First-principles data

[PET-MAD-S 1.6 (machine-learned potential)] YAl2N3 [P-3m1]: average volume per atom = 10.3 Å^3/atom
[GGA-PBE] CoPd4Ga2 [Pnma]: average volume per atom = 14.5 Å^3/atom
[GGA-PBEsol] MoH [P42/mmc]: average volume per atom = 9.2 Å^3/atom
[PET-OMat-S (machine-learned potential)] chalcopyrite As2MgSn [I-42d]: average volume per atom = 28.6 Å^3/atom
[SevenNet-0 (machine-learned potential)] In2AlGaSe6 [P-6m2]: average volume per atom = 25.4 Å^3/atom
[PET-OMAD-S (machine-learned potential)] K2GaBO4 [F-43m], at 7.5 GPa: average volume per atom = 12.8 Å^3/atom
[MACE-MPA-0 (machine-learned potential)] Al3B4N6P [Imm2], under biaxial strain of +1% in the (100) plane: average volume per atom = 8.7 Å^3/atom
[GGA-PBEsol] hexagonal InNi2 [P63/mmc], at 1.5 gigapascals: average volume per atom = 13.3 Å^3/atom [lab value: InNi2 (P63/mmc) at ambient pressure: volume = 13.56 Å³/atom (diffraction)]